With PBE, we obtain for orthorhombic Ag2O3Si (Cmcm) a volume per atom of 15.4 A^3/atom. Measurements on Ag2O3Si (P212121) find a volume of 13.35 Å³/atom (diffraction).

Calculations on monoclinic ordered In0.2Ga0.6Al0.2Sb0.2As0.8 (Cm) with LDA (remark: doubtful: it includes the strain energy of another functional's geometry) yield an enthalpy of formation of -0.26 eV/atom.

With r²SCAN, we obtain for PbTiO2Te (P4/mmm) an enthalpy of formation of -1.44 eV/atom.

Calculations on cubic BaMn3O12Sn4 (Im-3) with PBE+U yield a volume per atom of 12.7 A^3/atom.

With LDA, we obtain for cubic AsAuSi (F-43m) a B0 of 114 GPa.

Calculations on tetragonal ordered Sn0.25Si0.25Ge0.5 (P-4m2) with r²SCAN yield a computed band gap of 0.20 eV.

With PBEsol, we obtain for cubic BFe3Ga (Pm-3m) (same cell size and shape as Fe3GaN) an average nearest-neighbour interatomic distance of 2.021 Å and a mean bond length between the B site and its 6 nearest neighbours of 1.866 Å.

Calculations on MoMn3O8 (P2/m) (+2% biaxial strain in the (001) plane, other dimensions held) with PBE (remark: doubtful) yield a density of states within about 0.4 eV of the Fermi energy of 0.374 states/eV per atom and a spin polarization ratio near the Fermi energy of 7.21 %.

With MACE-MPA-0 (machine-learned potential), we obtain for trigonal CHfMoN (P3m1) (sheared by +6.75% between the [11-20] and [0001] axes) (remark: doubtful: it relaxed to a cell whose proportions differ from the given one's by over 8%) a strain energy of 17.09 meV per atom and a shear stress of 7.408 GPa.

With MS2, we obtain for cubic ordered Na0.75Rb0.25F (Pm-3m) a conduction-band effective mass of 0.56 m_e.

Calculations on trigonal Mo2W (P-3m1) (-1% (0001) biaxial strain) with PBEsol yield a density of states within about 0.2 eV of the Fermi energy of 0.555 states/eV per atom, a mean Fermi velocity ⟨vF⟩ of 7.688 10⁵ m/s and a direction-averaged in-plane stress σip (positive for tension) of -4.562 GPa.

Calculations on rhombohedral C7Sn (R3) with PBE yield a volume per atom of 7.9 A^3/atom.